First-principles data

[DFT (r2SCAN)] TiWO5 (Amm2), -2.4% biaxial strain in the (001) plane: volume = 12.6 Å³ per atom
[PET-OMat-S (machine-learned potential)] ilmenite silver bismuthate: volume = 15.4 Å³ per atom; vs lab value: volume = 14.81 Å³/atom (diffraction)
[PET-OMat-S (machine-learned potential)] tetragonal KNbO₃ (potassium niobate) (No. 99), -1.6% isotropic strain within the (001) plane: volume = 14.5 Å³ per atom; vs lab value: unstrained KNbO3 (P4mm): volume = 12.98 Å³/atom (diffraction)
[MACE-MPA-0 (machine-learned potential)] trigonal NbHf₂ (No. 164), under 1 GPa: volume = 21.0 Å³ per atom
[DFT (LDA)] BaSrF4 (P4/nmm): volume = 16.6 Å³ per atom
[MACE-MPA-0 (machine-learned potential)] cubic ZnCNi₃ (No. 221), +3% isotropic strain within the (001) plane: volume = 11.0 Å³ per atom
[optB88-vdW] T′-lanthanum cuprate (No. 139): volume = 14.5 Å³ per atom; vs lab value: La2CuO4 (Cmce): volume = 13.63 Å³/atom (diffraction)
[SevenNet-l3i5 (machine-learned potential)] cubic AuPtCs₂F₆ (No. 225): volume = 19.4 Å³ per atom